Q: What does r²SCAN give for PbMgF6 [R-3]?
A: The dω_max/dP is -1.7 cm-1/GPa, the Grüneisen parameter of the highest-frequency mode is -0.06, the lowest mode Grüneisen parameter γi, excluding modes below 50 cm-1 is -0.5 and the bulk modulus (K) is 20 GPa.

Q: What does r²SCAN give for RbTl(SO4)2 [R32]?
A: The dω_max/dP is 11.3 cm-1/GPa, the Grüneisen parameter of the highest-frequency mode is 0.21, the lowest mode Grüneisen parameter γi, excluding modes below 50 cm-1 is 0.03 and the bulk modulus (K) is 24 GPa.

Q: What does r²SCAN give for rhombohedral Ba2CaC6O6N6 [R-3]?
A: The dω_max/dP is 4.7 cm-1/GPa, the Grüneisen parameter of the highest-frequency mode is 0.15, the lowest mode Grüneisen parameter γi, excluding modes below 50 cm-1 is -0.06 and the bulk modulus (K) is 49 GPa.

Q: What does r²SCAN give for hexagonal Sc6NiTe2 [P-62m]?
A: The dω_max/dP is 3.9 cm-1/GPa, the Grüneisen parameter of the highest-frequency mode is 1.24, the lowest mode Grüneisen parameter γi, excluding modes below 50 cm-1 is 0.8 and the bulk modulus (K) is 77 GPa.

Task: estimate the r²SCAN result for beta-Ta [P42/mnm] (remark: In frozen waves, with the same functional and other k-points, the mode nearest to the one at 9i cm⁻¹ lies at 5, so that frequency is doubtful).
Answer: dω_max/dP 1.7 cm-1/GPa, Grüneisen parameter of the highest-frequency mode 1.46, lowest mode Grüneisen parameter γi, excluding modes below 50 cm-1 0.8 and bulk modulus (K) 205 GPa
When Ta (Im-3m) is measured, the bulk modulus is 205.7 GPa (isothermal, piston-cylinder compression).

Q: What does r²SCAN give for rhombohedral Au3AsS3 [R3c]?
A: The dω_max/dP is 0.7 cm-1/GPa, the Grüneisen parameter of the highest-frequency mode is 0.06, the lowest mode Grüneisen parameter γi, excluding modes below 50 cm-1 is 0.0 and the bulk modulus (K) is 35 GPa.

Task: estimate the r²SCAN result for Sc4TiN5 [I4/mmm].
Answer: dω_max/dP 3.0 cm-1/GPa, Grüneisen parameter of the highest-frequency mode 1.07, lowest mode Grüneisen parameter γi, excluding modes below 50 cm-1 0.53 and bulk modulus (K) 225 GPa

Task: estimate the r²SCAN result for cubic Ga7AlP8 [F-43m].
Answer: dω_max/dP 6.8 cm-1/GPa, Grüneisen parameter of the highest-frequency mode 1.37, lowest mode Grüneisen parameter γi, excluding modes below 50 cm-1 -1.0 and bulk modulus (K) 88 GPa

Task: estimate the r²SCAN result for m-lanthanum orthovanadate.
Answer: dω_max/dP 3.6 cm-1/GPa, Grüneisen parameter of the highest-frequency mode 0.42, lowest mode Grüneisen parameter γi, excluding modes below 50 cm-1 -0.8 and bulk modulus (K) 105 GPa
When it is measured, the bulk modulus is 106 GPa (equation of state).

Q: What does r²SCAN give for beta-zirconium monosilicide?
A: The dω_max/dP is 5.3 cm-1/GPa, the Grüneisen parameter of the highest-frequency mode is 1.96, the lowest mode Grüneisen parameter γi, excluding modes below 50 cm-1 is 1.41 and the bulk modulus (K) is 149 GPa.

Q: What does r²SCAN give for tetragonal Cu2GaAlS4 [I-4]?
A: The dω_max/dP is 7.0 cm-1/GPa, the Grüneisen parameter of the highest-frequency mode is 1.41, the lowest mode Grüneisen parameter γi, excluding modes below 50 cm-1 is 0.0 and the bulk modulus (K) is 87 GPa.

Q: What does r²SCAN give for La2MgGeO6 [R-3]?
A: The dω_max/dP is 6.7 cm-1/GPa, the Grüneisen parameter of the highest-frequency mode is 1.54, the lowest mode Grüneisen parameter γi, excluding modes below 50 cm-1 is -0.51 and the bulk modulus (K) is 168 GPa.

Q: What does r²SCAN give for orthorhombic Fe3Co [Cmmm]?
A: The dω_max/dP is 2.7 cm-1/GPa, the Grüneisen parameter of the highest-frequency mode is 1.66, the lowest mode Grüneisen parameter γi, excluding modes below 50 cm-1 is 1.46 and the bulk modulus (K) is 196 GPa.

Q: What does r²SCAN+rVV10 give for tetragonal AgPb4O4Cl [P4/n]?
A: The dω_max/dP is 5.2 cm-1/GPa, the Grüneisen parameter of the highest-frequency mode is 0.22, the lowest mode Grüneisen parameter γi, excluding modes below 50 cm-1 is -0.2 and the bulk modulus (K) is 24 GPa.

Q: What does r²SCAN give for tetragonal CaCu2Si2 [I4/mmm]?
A: The dω_max/dP is 8.0 cm-1/GPa, the Grüneisen parameter of the highest-frequency mode is 1.98, the lowest mode Grüneisen parameter γi, excluding modes below 50 cm-1 is 1.48 and the bulk modulus (K) is 100 GPa.
In the lab, it shows a bulk modulus of 93 GPa.

Q: What does r²SCAN give for hexagonal MnPdAs [P-62m]?
A: The dω_max/dP is 3.8 cm-1/GPa, the Grüneisen parameter of the highest-frequency mode is 2.02, the lowest mode Grüneisen parameter γi, excluding modes below 50 cm-1 is 1.2 and the bulk modulus (K) is 119 GPa.

Q: What does r²SCAN give for monoclinic Sr2Mg(BO3)2 [C2/m]?
A: The dω_max/dP is 5.3 cm-1/GPa, the Grüneisen parameter of the highest-frequency mode is 0.42, the lowest mode Grüneisen parameter γi, excluding modes below 50 cm-1 is -0.11 and the bulk modulus (K) is 102 GPa.

Task: estimate the r²SCAN result for Ta2O5 [C2/m].
Answer: dω_max/dP 6.9 cm-1/GPa, Grüneisen parameter of the highest-frequency mode 1.72 and bulk modulus (K) 214 GPa

Task: estimate the r²SCAN result for γ-tantalum oxide nitride.
Answer: dω_max/dP 5.3 cm-1/GPa, Grüneisen parameter of the highest-frequency mode 1.32, lowest mode Grüneisen parameter γi, excluding modes below 50 cm-1 -3.4 and bulk modulus (K) 239 GPa

Task: estimate the r²SCAN+U result for AlWO4 [C2/m].
Answer: dω_max/dP 4.7 cm-1/GPa, Grüneisen parameter of the highest-frequency mode 1.37, lowest mode Grüneisen parameter γi, excluding modes below 50 cm-1 -4.1 and bulk modulus (K) 263 GPa

Q: What does r²SCAN+rVV10 give for monoclinic silver chromium thiophosphate [P2/c]?
A: The dω_max/dP is 3.0 cm-1/GPa, the Grüneisen parameter of the highest-frequency mode is 0.12, the lowest mode Grüneisen parameter γi, excluding modes below 50 cm-1 is -0.05 and the bulk modulus (K) is 26 GPa.

Task: estimate the r²SCAN result for Hf4C3 [R-3m].
Answer: dω_max/dP 3.7 cm-1/GPa, Grüneisen parameter of the highest-frequency mode 1.05, lowest mode Grüneisen parameter γi, excluding modes below 50 cm-1 1.03 and bulk modulus (K) 182 GPa

Q: What does r²SCAN give for orthorhombic CaAuIn2 [Cmcm]?
A: The dω_max/dP is 5.8 cm-1/GPa, the Grüneisen parameter of the highest-frequency mode is 2.08, the lowest mode Grüneisen parameter γi, excluding modes below 50 cm-1 is 1.5 and the bulk modulus (K) is 64 GPa.

Task: estimate the r²SCAN+rVV10 result for tetragonal Ba4TiSb4 [P42/nmc].
Answer: dω_max/dP 6.3 cm-1/GPa, Grüneisen parameter of the highest-frequency mode 0.82, lowest mode Grüneisen parameter γi, excluding modes below 50 cm-1 -0.4 and bulk modulus (K) 34 GPa

Q: What does r²SCAN+rVV10 give for tetragonal Ta2Se [P4/nmm]?
A: The dω_max/dP is 3.3 cm-1/GPa, the Grüneisen parameter of the highest-frequency mode is 1.01, the lowest mode Grüneisen parameter γi, excluding modes below 50 cm-1 is 0.28 and the bulk modulus (K) is 67 GPa.

Q: What does r²SCAN give for tetragonal MgRuSn4 [I4/mcm]?
A: The dω_max/dP is 6.1 cm-1/GPa, the Grüneisen parameter of the highest-frequency mode is 1.81, the lowest mode Grüneisen parameter γi, excluding modes below 50 cm-1 is 1.1 and the bulk modulus (K) is 84 GPa.

Task: estimate the r²SCAN result for GdRe4Si2 [Pnnm].
Answer: dω_max/dP 3.1 cm-1/GPa, Grüneisen parameter of the highest-frequency mode 1.79, lowest mode Grüneisen parameter γi, excluding modes below 50 cm-1 1.01 and bulk modulus (K) 251 GPa

Q: What does r²SCAN give for In7GeIrO8 [F-43m]?
A: The dω_max/dP is 4.9 cm-1/GPa, the Grüneisen parameter of the highest-frequency mode is 0.93, the lowest mode Grüneisen parameter γi, excluding modes below 50 cm-1 is -0.5 and the bulk modulus (K) is 134 GPa.

Q: What does r²SCAN+rVV10 give for CdAlSbTe [R3m]?
A: The dω_max/dP is 8.5 cm-1/GPa, the Grüneisen parameter of the highest-frequency mode is 1.38, the lowest mode Grüneisen parameter γi, excluding modes below 50 cm-1 is 1.06 and the bulk modulus (K) is 49 GPa.

Task: estimate the r²SCAN result for monoclinic pentavanadium octasulfide [C2/m].
Answer: dω_max/dP 3.4 cm-1/GPa, Grüneisen parameter of the highest-frequency mode 0.54, lowest mode Grüneisen parameter γi, excluding modes below 50 cm-1 0.35 and bulk modulus (K) 69 GPa

Q: What does r²SCAN+U give for MnSO3 [R-3]?
A: The dω_max/dP is 5.7 cm-1/GPa, the Grüneisen parameter of the highest-frequency mode is 0.40, the lowest mode Grüneisen parameter γi, excluding modes below 50 cm-1 is -1.5 and the bulk modulus (K) is 68 GPa.

Q: What does r²SCAN+rVV10 give for tetragonal Sr2Bi [I4/mmm]?
A: The dω_max/dP is 3.1 cm-1/GPa, the Grüneisen parameter of the highest-frequency mode is 0.60, the lowest mode Grüneisen parameter γi, excluding modes below 50 cm-1 is 0.6 and the bulk modulus (K) is 27 GPa.